At the vdW-DF3-opt2 level, tetragonal TlInSe2 (I4/mcm) shows a formation energy per atom of -0.51 eV per atom.
According to r2SCAN0, demicheleite-(Cl) (BiSCl) (Pnma) has a cell parameter a of 7.775 angstrom, a lattice constant b of 3.987 angstrom and a cell parameter along the c axis of 10.478 angstrom. In the lab, BiSCl (Pnma) shows a = 7.7, b = 4, c = 9.87 Å (diffraction, on the paper's own axes).
At the G₀W₀@r2SCAN level, Bi2 Ca1 Mg2 (P3̄m1) (on the r2SCAN+rVV10 structure) shows a theoretical VBM–CBM gap of 1.52 eV.
According to r2SCAN+rVV10, B2 YAu (Pm3̄m) has a mean atomic volume of 22.7 A^3/atom. As measured, it has a volume of 22.54 Å³/atom (diffraction).
At the r2SCAN-L level, weissbergite (TlSbS₂) shows a formation energy per atom of -0.43 eV per atom.
At the r2SCAN+D3 level, B20 FeSi (remark: the highest polar mode's) shows an ωTO(Γ) of 496 cm⁻¹.
According to PBE0, A15 Nb₃Pb has a magnetic moment per atom of 0.18 Bohr magnetons per atom.
According to revPBE+D3, rock-salt CrN has a mean atomic volume of 8.5 A^3/atom. When CrN (Fm-3m) is measured, the volume is 8.92 Å³/atom (diffraction).
At the BLYP level, SrSeO4 (P21/c) shows a mean atomic volume of 15.8 A^3/atom. Experiment gives SrSeO4 (P21/c) a volume of 14.52 Å³/atom (diffraction).
At the SCAN level, KH (Fm-3m) shows a formation energy per atom of -0.30 eV per atom. Measurements on KH (Fm-3m) find a formation enthalpy of -14.5 kcal/mol (rock-salt, 298 K).
According to revPBE+D3, B3 Ca4 La1 O10 (Cm) has a bulk elastic modulus of 95 GPa.
At the r2SCAN+rVV10 level, As2 Zn3 (P4₂/nmc) shows a cell parameter a of 8.279 angstrom and a cell parameter along the c axis of 11.672 angstrom. As measured, it has a = 8.32, c = 11.76 Å (Zn3P2 type).
At the vdW-DF3-opt2 level, CdCl2-type NiI₂ (remark: in its own antiferromagnetic order) shows a magnetic moment per atom of 0.00 Bohr magnetons per atom.
According to rev-vdW-DF2, vysotskite (PdS) (P4₂/m) has a theoretical VBM–CBM gap of 0.00 eV. As measured, it has a band gap of 1.6 eV.
According to r2SCAN+D4, Ba1 F4 Ni1 (Cmc2₁) has a spin moment at the Ni site of 1.68 μ_B. In experiments on Ba1 F4 Ni1 (Cmc21), the ordered moment is 1.96 μB (for Ni, 4.2 K, powder neutron diffraction).
According to rVV10, Cl3 Ta1 (C2/m) has a formation energy per atom of -1.36 eV per atom. Measurements on Cl3 Ta1 (phase not stated) find a formation enthalpy of -130.5 kcal/mol, or -1.415 eV/atom (298 K).
According to r2SCAN+rVV10, rock-salt NaBr has a static εr of 5.6. In the lab, it shows a static permittivity of 5.99 (bulk).
At the HSE level, cubic Laves phase CaAl₂ shows a mean atomic volume of 21.3 A^3/atom. Experiment gives CaAl2 (Fd-3m) a volume of 21.49 Å³/atom (diffraction).
According to r²SCAN, BaEu2ZnO5 (Pnma) has a magnetic moment per atom of 1.33 Bohr magnetons per atom.
According to optB86b-vdW, ordered chalcopyrite ZnSnP₂ has a theoretical VBM–CBM gap of 0.72 eV. Experiment gives ZnSnP2 (I-42d) a band gap of 1.45 eV (chalcopyrite).
At the evGW0 level, B5 Ba1 K1 O9 (P2₁/c) (on the r2SCAN structure) shows a theoretical smallest valence-to-conduction band separation at the same k-point of 8.59 eV.
At the GGA-PBEsol level, Ag1 I3 O9 Pd1 (P1̄) (remark: it relaxed far from the starting structure) shows a cell parameter a of 7.106 angstrom, a lattice constant b of 8.825 angstrom, a cell parameter along the c axis of 7.738 angstrom, a unit-cell parameter α of 66.37 deg, a β angle of 85.74 deg and a γ of 91.73 deg.
According to optB88-vdW, half-Heusler MnIrSn has a spin moment at the Mn site of 3.50 μ_B.
According to r²SCAN, pyrite-type NiS2 (Pa-3) has a formation energy per atom of -0.44 eV per atom. In the lab, NiS2 (Pa-3) shows a formation enthalpy of -125 kJ/mol.
According to PBE+D3, ZB InP has a bulk elastic modulus of 65 GPa. As measured, it has a bulk modulus of 71 GPa (cubic).
At the r2SCANh level, trigonal Se shows a theoretical smallest valence-to-conduction band separation at the same k-point of 2.26 eV. In the lab, it shows a smallest direct gap of 1.95 eV (at an unstated temperature).
At the revPBE level, cubic perovskite LiBaF₃ (remark: of the electrons alone, at long wavelengths) shows a refractive index n of 1.59 and an optical birefringence of 0.000. As measured, LiBaF3 (Pm-3m) has a refractive index of 1.544 (powder, at 589 nm, grain immersion).
At the revTPSS level, B2 TiFe shows a magnetic moment per atom of 0.00 Bohr magnetons per atom.
At the GGA-PBEsol level, gamma-Ag₂WO₄ shows a formation energy per atom of -1.21 eV per atom. Experiment gives Ag2WO4 (phase not stated) a formation enthalpy of -221.2 kcal/mol (298 K).
According to LDA, LiGaS2 (Pna21) has a theoretical smallest valence-to-conduction band separation at the same k-point of 3.08 eV. In experiments on LiGaS2 (Pna21), the band gap is 4.15 eV (orthorhombic Pna21, single crystal, optical absorption).
At the vdW-DF3-opt2 level, spinel ZnCr₂Se₄ shows a formation energy per atom of -0.56 eV per atom.
According to rev-vdW-DF2, Cr1 P4 (C2/c) has a formation energy per atom of -0.33 eV per atom.